SrB2S4 (space group Cccm) by DFT (LDA) (remark: doubtful: it includes the strain energy of another functional's geometry) -> energy of formation -1.08 eV per atom
Hf₂ZnN (space group R-3m, no. 166), -2.4% (0001) biaxial strain by DFT-PBEsol (remark: without LO-TO splitting) -> top optical phonon 567 cm⁻¹
zinc sulfide (ZnS) (space group P3m1, no. 156), +2.4% (0001) biaxial strain by DFT-PBEsol (remark: without LO-TO splitting) -> top optical phonon 330 cm⁻¹ [experiment: unstrained ZnS (F-43m): highest zone-centre phonon 277.5 cm⁻¹ (16 K, Raman scattering)]
CaLaCoCu (space group Amm2, no. 38), cell parameters taken from CaLaIrCu by DFT-HSE06 -> calculated band gap 0.00 eV
Co₂TaSi₂ (space group I4/mmm, no. 139) by PBEsol+DMFT -> largest lasting moment of a d shell in the paramagnet 0.096 μB, largest instantaneous moment of a d shell 1.335 μB, mass enhancement of the quasiparticles 1.213
PtPdSi₄ (space group P4/mmm, no. 123), at a pressure of 5 GPa by DFT-r2SCAN -> density of states within about 0.2 eV of the Fermi level 0.271 states/eV per atom
cesium strontium bromide (CsSrBr₃) (space group Pnma, no. 62) by DFT-r2SCAN -> volume 39.2 Å³ per atom
Zr₂SnSSe₅ (space group P3m1, no. 156) by rVV10 -> bulk modulus 35 GPa
Rb2ScGaBr6 (space group R-3) by DFT-HSE06 -> calculated smallest direct gap 3.716 eV
HfZr₂NbN₄ (space group Pmmm, no. 47) by DFT-r2SCAN -> volume 11.6 Å³ per atom
Ti₄NO (space group P2/m, no. 10) by DFT-PBEsol (remark: without LO-TO splitting) -> top optical phonon 593 cm⁻¹
Y2Au2Ga (space group Cmmm) by DFT-PBEsol -> elastic Debye temperature 212.4 K
CdHg₅S₄Se₂ (space group P1, no. 1) by r2SCAN+D3(BJ) -> transverse speed of sound in a polycrystal 1.383 km/s, elastic Debye temperature 157.9 K
AlGe (space group P-1, no. 2) by DFT (LDA) -> volume 20.7 Å³ per atom
Sc₂HfIr₂ (space group P-3m1, no. 164) by DFT-r2SCAN -> volume 19.7 Å³ per atom
ZnAl₄Sb₄S (space group R3m, no. 160), +2.25% shear deformation between [0001] and [1-100] by DFT (LDA) -> calculated band gap 0.28 eV
ZrAuGa₂ (space group P4/mmm, no. 123) by DFT-PBEsol -> density of states within about 0.2 eV of the Fermi level 0.356 states/eV per atom, mean Fermi velocity 6.455 10⁵ m/s, shear modulus (Hill average) 55.47 GPa, Young's modulus (Hill average) 145.7 GPa, elastic constant C11 189.3 GPa, elastic constant C12 113.2 GPa
Cd₃STe₂ (space group P3m1, no. 156) by DFT-r2SCAN -> energy of formation -0.61 eV per atom
SrLuZn2Ga2 (space group P-3m1) by DFT-PBEsol -> calculated band gap 0.00 eV
La3In2Si (space group P-3m1) by MACE-MPA-0 (machine-learned potential) -> lowest optical phonon at the zone centre (negative if imaginary) 57.64 cm⁻¹
KNaTl₂I₄ (space group P2/m, no. 10) by DFT-r2SCAN -> lattice constant a 8.461 Å, lattice constant b 4.873 Å, lattice constant c 8.563 Å, density 4.870 g/cm³, mean distance to the nearest neighbour 3.407 Å, β of the conventional cell 109.1 °
B2 MnPd, +3.6% shear deformation between [110] and [001] by DFT-PBEsol (remark: not the ground state; doubtful) -> mean Fermi velocity 4.896 10⁵ m/s
Pd₂PtCu (space group P4/mmm, no. 123) by DFT-HSE06 -> energy of formation -0.10 eV per atom
RuCu2 (space group Immm) by MACE-MPA-0 (machine-learned potential) -> volume 12.7 Å³ per atom
Au₄InSn₃ (space group Pmm2, no. 25) by optPBE-vdW -> energy of formation -0.18 eV per atom
TiCu2Al (space group Fm-3m), -1.5% uniaxial strain along [110] by vdW-DF2 (remark: without LO-TO splitting) -> top optical phonon 259 cm⁻¹
Sc₃As₂ (space group R-3m, no. 166) by HISS (remark: without LO-TO splitting) -> top optical phonon 271 cm⁻¹
ZrNbWN₃ (space group P-3m1, no. 164) by SevenNet-l3i5 (machine-learned potential) (remark: without LO-TO splitting) -> top optical phonon 703 cm⁻¹
ScGaAlN₃ (space group I4mm, no. 107), [001] axis strained uniaxially by -1.6% by DFT-PBEsol -> calculated smallest direct gap 0.732 eV
SrPbTi₂O₆ (space group Pmm2, no. 25) by DFT-PBEsol -> volume 12.1 Å³ per atom
TiAl3-type VPt₃, [110] axis strained uniaxially by +1.5% by HSEsol -> density of states within about 0.2 eV of the Fermi level 0.556 states/eV per atom, spin polarisation near the Fermi level 55.26 %, largest spin moment on one atom 1.788 μB, energy relative to the unstrained cell 3.370 meV/atom, uniaxial stress, positive in tension 4.872 GPa [experiment: unstrained VPt3 (phase not stated): ordered moment 1 μB (for V, 1.7 K, atomically ordered)]
alpha-gallium nitride by DFT-HSE06 -> lowest optical phonon at the zone centre (negative if imaginary) 146.8 cm⁻¹